Computed values

We ran MACE-MPA-0+D3(BJ) (machine-learned potential) on monoclinic HfO2 (P21/c) and found that its volume is 11.6 Å³/atom. Measurements on HfO2 (P21/c) find a volume of 11.53 Å³/atom (diffraction).
We ran DFT (r2SCAN) on MnNiP2O8 (P21/m) and found that its magnetic moment is 0.42 μB per atom.